Simulation summary

Task: estimate the DFT-r2SCAN result for a film, in (100) orientation, of MgCdZn4O6 (~13 Å thick ({001} of the parent tetragonal lattice)).
Answer: CBM depth below vacuum 4.28 eV

Q: What does DFT-PBEsol give for the (100) surface of In6PSb5 (C2) (13.6 Å slab)?
A: The CBM depth below vacuum is 4.12 eV.

Task: estimate the DFT (LDA) result for the (010) surface of Cu2ZnSiSSe3 (Cm) (7.7 Å slab).
Answer: CBM depth below vacuum 4.27 eV

Q: What does rVV10 give for a two-dimensional structure of Hf2S3Se (P2_1/m) (number of layers: 1)?
A: The CBM depth below vacuum is 5.21 eV.

Q: What does r2SCAN+D3(BJ) give for a two-dimensional structure of YTeBr (Pmmn) (layer count 2)?
A: The CBM depth below vacuum is 4.07 eV.

Task: estimate the DFT-r2SCAN result for the (100) surface of Ga2BAs2Sb (Imm2) (9.7 Å slab).
Answer: CBM depth below vacuum 4.21 eV

Q: What does DFT-PBEsol give for the (100) surface of CdZn2SeTe2 (I-4m2) (8.6 Å film)?
A: The CBM depth below vacuum is 3.87 eV.

Task: estimate the DFT-PBEsol result for the (001) surface of ZrSnO4 (C2/c) (3.8 Å slab).
Answer: CBM depth below vacuum 4.08 eV

Q: What does DFT-HSE06 give for the (10-10) surface of caesium manganese bromide (P6_3/mmc) (19.6 Å slab) (remark: not the ground state)?
A: The CBM depth below vacuum is 1.94 eV.

Q: What does DFT-HSE06 give for the (010) surface of Sr4SSe3 (P2/c) (8.7 Å slab)?
A: The CBM depth below vacuum is 1.98 eV.

Task: estimate the HSEsol result for a film, in (010) orientation, of Ga3Al2NP4 (roughly 8 angstroms thick, using the ordered phase's crystallographic axes, outermost phosphorus atoms replaced by arsenic).
Answer: CBM depth below vacuum 3.82 eV

Task: estimate the DFT (LDA) result for the (010) surface of Zr2TiGeO8 (Imm2) (9.9 Å slab).
Answer: CBM depth below vacuum 5.73 eV

Q: What does DFT-r2SCAN give for the (100) surface of aluminum orthoniobate (I4_1md) (9.7 Å slab)?
A: The CBM depth below vacuum is 5.36 eV.

Q: What does DFT-r2SCAN give for the (10-10) surface of strontium monotelluride (P6_3/mmc) (15.9 Å slab)?
A: The CBM depth below vacuum is 3.16 eV.
In experiments on SrTe (Fm-3m), the electron affinity is 2.4 eV (temperature dependence of conductivity and thermionic emission).

Task: estimate the r2SCAN+D4 result for the (11-20) surface of MgCd2STe2 (P3m1) (6.6 Å slab).
Answer: CBM depth below vacuum 3.59 eV

Q: What does DFT-r2SCAN give for the (010) surface of Bi2InO4F (C2/m) (6.8 Å slab)?
A: The CBM depth below vacuum is 3.73 eV.